DFT results

compound; space group; functional; result; expt.
Cs2SrPuO4; P2/m; r2SCAN shifted to the HSE06 gap; "static refractive index n(0) 1.91; electronic dielectric constant 3.64; refractive index at 589 nm 1.95; birefringence Δn at long wavelengths 0.111; birefringence value (Δn) at λ = 589 nm 0.126; Abbe coefficient 26"; -
Ba3ThF10; Cmcm; r2SCAN shifted to the HSE06 gap; "static refractive index n(0) 1.54; electronic dielectric constant 2.38; refractive index at 589 nm 1.55; birefringence Δn at long wavelengths 0.014; birefringence value (Δn) at λ = 589 nm 0.014; Abbe coefficient 90"; -
Lu2GeO5; C2/c; r2SCAN shifted to the HSE06 gap; "static refractive index n(0) 1.84; electronic dielectric constant 3.39; refractive index at 589 nm 1.86; birefringence Δn at long wavelengths 0.027; birefringence value (Δn) at λ = 589 nm 0.028; Abbe coefficient 53"; -
RbV(HPO3)2; Cmc21; r2SCAN+U shifted to the HSE06 gap; "static refractive index n(0) 1.65; electronic dielectric constant 2.72; refractive index at 589 nm 1.67; birefringence Δn at long wavelengths 0.073; birefringence value (Δn) at λ = 589 nm 0.084; Abbe coefficient 36"; -
Cs4Hg3Cl10; I4/mmm; r2SCAN+rVV10 shifted to the HSE06 gap; "static refractive index n(0) 1.91; electronic dielectric constant 3.64; refractive index at 589 nm 2.01; birefringence Δn at long wavelengths 0.002; birefringence value (Δn) at λ = 589 nm 0.012; absorption threshold for vertical transitions at α = 1 μm⁻¹ 2.51 eV"; -
ordered Cs0.5Rb1.5HgPb; Pm; r2SCAN shifted to the HSE06 gap; "static refractive index n(0) 3.70; electronic dielectric constant 13.7; refractive index at 589 nm 2.59; birefringence Δn at long wavelengths 0.890; birefringence value (Δn) at λ = 589 nm 1.044; absorption threshold for vertical transitions at α = 1 μm⁻¹ 0.67 eV"; -
CsPOS2; Immm; r2SCAN+rVV10 shifted to the HSE06 gap; "static refractive index n(0) 1.80; electronic dielectric constant 3.24; refractive index at 589 nm 1.84; birefringence Δn at long wavelengths 0.282; birefringence value (Δn) at λ = 589 nm 0.324; Abbe coefficient 27"; -
FeHfBr6; C2/c; r2SCAN+U+rVV10 shifted to the HSE06 gap; "static refractive index n(0) 2.06; electronic dielectric constant 4.22; refractive index at 589 nm 2.14; birefringence Δn at long wavelengths 0.041; birefringence value (Δn) at λ = 589 nm 0.052; Abbe coefficient 17"; -
Ba3CdIrO6; R-3c; r2SCAN shifted to the HSE06 gap; "static refractive index n(0) 2.41; electronic dielectric constant 5.82; birefringence Δn at long wavelengths 0.639; birefringence value (Δn) at λ = 589 nm 1.650; absorption threshold for vertical transitions at α = 1 μm⁻¹ 1.45 eV; theoretical optical absorption onset relative to E_g 0.17 eV"; -
goethite (FeO(OH)); Pnma; r2SCAN+U shifted to the HSE06 gap; "static refractive index n(0) 2.08; electronic dielectric constant 4.31; refractive index at 589 nm 2.16; birefringence Δn at long wavelengths 0.035; birefringence value (Δn) at λ = 589 nm 0.041; Abbe coefficient 16"; refractive index 2.393 (goethite, natural mineral), size of the birefringence 0.14 (goethite, at 589 nm, gamma minus alpha)
RbVO(P2O7); P21/c; r2SCAN shifted to the HSE06 gap; "static refractive index n(0) 1.76; electronic dielectric constant 3.08; refractive index at 589 nm 1.81; birefringence Δn at long wavelengths 0.084; birefringence value (Δn) at λ = 589 nm 0.106; Abbe coefficient 17"; -
luzonite Ga3AlAs4; P-43m; r2SCAN shifted to the HSE06 gap; "static refractive index n(0) 3.15; electronic dielectric constant 9.90; refractive index at 589 nm 3.60; absorption threshold for vertical transitions at α = 1 μm⁻¹ 1.71 eV; theoretical optical absorption onset relative to E_g 0.05 eV; absorption threshold for vertical transitions at α = 10 μm⁻¹ 2.84 eV"; -
Na2PdIn2O6; C2/m; r2SCAN shifted to the HSE06 gap; "static refractive index n(0) 2.07; electronic dielectric constant 4.27; refractive index at 589 nm 2.15; birefringence Δn at long wavelengths 0.236; birefringence value (Δn) at λ = 589 nm 0.281; Abbe coefficient 16"; -
Sr2Ag2TeSF2; P4mm; r2SCAN shifted to the HSE06 gap; "static refractive index n(0) 2.34; electronic dielectric constant 5.48; refractive index at 589 nm 2.54; birefringence Δn at long wavelengths 0.001; birefringence value (Δn) at λ = 589 nm 0.066; absorption threshold for vertical transitions at α = 1 μm⁻¹ 1.95 eV"; -
Na3CeI4Br2; C2; r2SCAN+U shifted to the HSE06 gap; "static refractive index n(0) 1.73; electronic dielectric constant 3.00; refractive index at 589 nm 1.76; birefringence Δn at long wavelengths 0.024; birefringence value (Δn) at λ = 589 nm 0.027; Abbe coefficient 36"; -
CaCl2-type CaBr2; Pnnm; r2SCAN+rVV10 shifted to the HSE06 gap; "static refractive index n(0) 1.76; electronic dielectric constant 3.11; refractive index at 589 nm 1.79; birefringence Δn at long wavelengths 0.022; birefringence value (Δn) at λ = 589 nm 0.023; Abbe coefficient 36"; -
C14H10ClNO3S; P-1; r2SCAN+rVV10 shifted to the HSE06 gap; "static refractive index n(0) 1.81; electronic dielectric constant 3.27; refractive index at 589 nm 1.86; birefringence Δn at long wavelengths 0.224; birefringence value (Δn) at λ = 589 nm 0.251; Abbe coefficient 22"; -
orthorhombic L-cysteine (C3H7NO2S); -; r2SCAN+rVV10 shifted to the HSE06 gap; "static refractive index n(0) 1.67; electronic dielectric constant 2.78; refractive index at 589 nm 1.69; birefringence Δn at long wavelengths 0.006; birefringence value (Δn) at λ = 589 nm 0.004; Abbe coefficient 48"; -
TeO2; Pnma; r2SCAN+rVV10 shifted to the HSE06 gap; "static refractive index n(0) 2.24; electronic dielectric constant 5.03; refractive index at 589 nm 2.31; birefringence Δn at long wavelengths 0.358; birefringence value (Δn) at λ = 589 nm 0.403; Abbe coefficient 24"; "TeO2 (alpha, tetragonal paratellurite, P41212): electronic permittivity 5.38 (single crystal, along c, 300 K, FT-IR reflectance); TeO2 (paratellurite, P41212): refractive index 2.41 (single crystal); TeO2 (tellurite, Pbca): size of the birefringence 0.35 (single crystal, at 671 nm)"
K2MgV2O7; P42/mnm; r2SCAN shifted to the HSE06 gap; "static refractive index n(0) 1.75; electronic dielectric constant 3.07; refractive index at 589 nm 1.79; birefringence Δn at long wavelengths 0.054; birefringence value (Δn) at λ = 589 nm 0.055; Abbe coefficient 29"; -
K3TaO4; I-42m; r2SCAN shifted to the HSE06 gap; "static refractive index n(0) 1.60; electronic dielectric constant 2.55; refractive index at 589 nm 1.62; birefringence Δn at long wavelengths 0.002; birefringence value (Δn) at λ = 589 nm 0.002; Abbe coefficient 44"; -
TlMnVCl6; C2; r2SCAN+U+rVV10 shifted to the HSE06 gap; "static refractive index n(0) 1.88; electronic dielectric constant 3.53; refractive index at 589 nm 1.97; birefringence Δn at long wavelengths 0.041; birefringence value (Δn) at λ = 589 nm 0.103; absorption threshold for vertical transitions at α = 1 μm⁻¹ 2.31 eV"; -
C20H10F2N2O2; P-1; r2SCAN+rVV10 shifted to the HSE06 gap; "static refractive index n(0) 1.83; electronic dielectric constant 3.37; refractive index at 589 nm 1.90; birefringence Δn at long wavelengths 0.520; birefringence value (Δn) at λ = 589 nm 0.603; Abbe coefficient 16"; -
Ca2ScWO6; C2/m; r2SCAN+U shifted to the HSE06 gap; "static refractive index n(0) 2.18; electronic dielectric constant 4.75; refractive index at 589 nm 2.29; birefringence Δn at long wavelengths 0.037; birefringence value (Δn) at λ = 589 nm 0.086; absorption threshold for vertical transitions at α = 1 μm⁻¹ 2.43 eV"; -
Cu2GaRuO4; P-3m1; r2SCAN shifted to the HSE06 gap; "static refractive index n(0) 2.76; electronic dielectric constant 7.60; refractive index at 589 nm 3.23; birefringence Δn at long wavelengths 0.530; birefringence value (Δn) at λ = 589 nm 1.087; absorption threshold for vertical transitions at α = 1 μm⁻¹ 1.83 eV"; -
Ba2CdAs2; Cmc21; r2SCAN+rVV10 shifted to the HSE06 gap; "static refractive index n(0) 3.06; electronic dielectric constant 9.37; refractive index at 589 nm 3.72; birefringence Δn at long wavelengths 0.016; birefringence value (Δn) at λ = 589 nm 0.264; absorption threshold for vertical transitions at α = 1 μm⁻¹ 1.29 eV"; -
TlFeBr4; I41/amd; r2SCAN+U+rVV10 shifted to the HSE06 gap; "static refractive index n(0) 1.98; electronic dielectric constant 3.92; refractive index at 589 nm 2.13; birefringence Δn at long wavelengths 0.071; birefringence value (Δn) at λ = 589 nm 0.103; Abbe coefficient 5.9"; -
CsSnPS4; Pnma; r2SCAN+rVV10 shifted to the HSE06 gap; "static refractive index n(0) 2.40; electronic dielectric constant 5.78; refractive index at 589 nm 2.59; birefringence Δn at long wavelengths 0.092; birefringence value (Δn) at λ = 589 nm 0.209; absorption threshold for vertical transitions at α = 1 μm⁻¹ 2.61 eV"; -
CsInAl2Br8; R-3; r2SCAN+rVV10 shifted to the HSE06 gap; "static refractive index n(0) 1.83; electronic dielectric constant 3.34; refractive index at 589 nm 1.87; birefringence Δn at long wavelengths 0.006; birefringence value (Δn) at λ = 589 nm 0.007; Abbe coefficient 24"; -
C6H2Cl3NO2; P-1; r2SCAN+rVV10 shifted to the HSE06 gap; "static refractive index n(0) 1.87; electronic dielectric constant 3.49; refractive index at 589 nm 1.94; birefringence Δn at long wavelengths 0.346; birefringence value (Δn) at λ = 589 nm 0.412; Abbe coefficient 14"; -
ordered Cs0.5Li0.5BCl4; R-3; r2SCAN+rVV10 shifted to the HSE06 gap; "static refractive index n(0) 1.70; electronic dielectric constant 2.90; refractive index at 589 nm 1.72; birefringence Δn at long wavelengths 0.006; birefringence value (Δn) at λ = 589 nm 0.006; Abbe coefficient 56"; -
Ba2CaWN4; Fddd; r2SCAN shifted to the HSE06 gap; "static refractive index n(0) 2.38; electronic dielectric constant 5.67; refractive index at 589 nm 2.52; birefringence Δn at long wavelengths 0.068; birefringence value (Δn) at λ = 589 nm 0.101; Abbe coefficient 12"; -